First-principles data

According to DFT-HSE06, Cr₃Ni intermetallic (space group Cmmm, No. 65) has a calculated band gap of 0.00 eV.
At the rVV10 level, SnPt2S3Se3 (space group P3m1) (-2.4% biaxial strain in the (0001) plane) (remark: doubtful: two programs disagree under rVV10) shows a hole mass (harmonic mean over directions) of 2.125 m_e.
According to DFT-r2SCAN, HfMnCoRh intermetallic (space group F4̄3m, No. 216) has a net magnetic moment of 1.27 μB per atom.
At the optB88-vdW level, C₆GePb₆Sn (space group R3m, No. 160) shows a density of states within about 0.4 eV of the Fermi level of 0.281 states/eV per atom.
According to SCAN, the potassium silver oxide KAgO₂ (space group Pmmm, No. 47) (-3% (001) biaxial strain, out-of-plane dimension fixed) (remark: doubtful) has a hole mass (harmonic mean over directions) of 1.621 m_e.
According to MACE-MPA-0 (machine-learned potential), FePt₁₂In₃ intermetallic (space group P4/mmm, No. 123) has a shear modulus (Hill average) of 64.03 GPa, a Young's modulus (Hill average) of 173.4 GPa, an elastic constant C11 of 258.3 GPa, an elastic constant C12 of 164.2 GPa, an elastic constant C13 of 169.3 GPa and an elastic constant C33 of 260.4 GPa.
Measurements on unstrained Ba2UP2O10 (C2/m) find a volume of 15.35 Å³/atom (293 K, diffraction). At the PET-MAD-S 1.6 (machine-learned potential) level, Ba2UP2O10 (space group C2/m) (+1.5% biaxial strain in the (100) plane) shows a volume of 15.9 Å³ per atom.
At the r2SCAN+rVV10 level, the zirconium molybdenum selenide ZrMo₃Se₈ (space group R3̄m, No. 166) shows a calculated band gap of 0.00 eV.
When unstrained MgF2 (P42/mnm) is measured, the band gap is 12.2 eV. According to r2SCAN+D3(BJ), rutile magnesium fluoride (space group P4₂/mnm, No. 136) (-3% (001) biaxial strain, out-of-plane dimension fixed) has a calculated band gap of 8.58 eV.
According to rVV10, C₉H₃F₂NO₂S (space group C2/c, No. 15) has a formation energy of -0.35 eV per atom.
At the MVS level, Mg₂S₂TeZn (space group P3m1, No. 156) (in the unit cell of Mg₂SnS₂Te) shows a calculated smallest direct gap of 1.785 eV.
At the DFT-PBEsol level, Cu₃AgIn₅ intermetallic (space group I4̄m2, No. 119) shows a formation energy of 0.01 eV per atom.